First-principles data

| Formula | Space group | System | Functional | Volume [Å3/atom] | experimental value |
|---|---|---|---|---|---|
| N-phase sodium niobate | - | - | WC | 12.0 | volume 11.93 Å³/atom (84 K, diffraction) |
| CdZnTe₂ | P4̄m2, tetragonal | (001) biaxial strain, ε = -1% | DFT (PBE) | 32.5 | - |
| hcp scandium | - | - | DFT (r2SCAN) | 25.0 | volume 25.00 Å³/atom (diffraction) |
| Fe₂OSe | Cmmm, orthorhombic | (001) biaxial strain, ε = +2% | DFT (PBEsol) | 13.2 | - |